Computed values

1. ordered Al0.6In0.2Ga0.2N (R3m): r2SCAN+rVV10 formation energy -0.87 eV per atom
2. ClGe2N, nanosheet: PBE electron affinity 4.02 eV
3. Al3P2As (P3m1), -1.2% biaxial strain in the (0001) plane: GFN1-xTB (tight binding) volume 21.1 Å³ per atom
4. cotunnite-type calcium hydride: PBE0@PBE calculated band gap 4.89 eV
5. Bi5GaIn5P (Pmm2): PBE+D3 (remark: doubtful: the average over energy may be far from the value at the Fermi level itself, and can even change the other way) density of states within about 0.4 eV of the Fermi level 0.314 states/eV per atom
6. ordered Ga0.75Al0.25N (Pm), +4.5% shear strain between [010] and [001]: LDA hole mass (harmonic mean over directions) 0.531 m_e
7. Cs2NaAlCl6 (Fm-3m), -2% biaxial strain in the (001) plane: GLLB-SC (remark: doubtful) hole mass (harmonic mean over directions) 1.800 m_e
8. AgAuCl6CsRb (F-43m): PBEsol volume 25.9 Å³ per atom
9. N3NbTiW (Imm2): PBE volume 10.2 Å³ per atom
10. HfO8Si2Sn (I-4m2), +1.5% shear strain between [100] and [001]: PBE energy relative to the unstrained cell 0.710 meV/atom, shear stress 1.379 GPa
11. ordered Hf0.25Zr0.75O2 (I-42m): MACE-MPA-0 (machine-learned potential) volume 11.7 Å³ per atom
12. Co2IP (P-6m2), at 10 GPa: PBE volume 14.7 Å³ per atom
13. ordered Ga0.4Al0.6As (I-4m2), +0.8% biaxial strain in the (001) plane: PBE mean electron effective mass 0.07 electron masses
14. ordered BaZr0.5Ti0.5O3 (Fm-3m), +1% uniaxial strain along [110]: PBEsol energy relative to the unstrained cell 1.096 meV/atom, uniaxial stress, positive in tension 2.539 GPa
15. MnI2, sheet: PBE+D2 (remark: not the ground state) net magnetic moment 1.67 μB per atom
16. CuAl2-type Ta2Ni (I4/mcm): LDA volume 14.8 Å³ per atom [measured: volume 15.55 Å³/atom (diffraction)]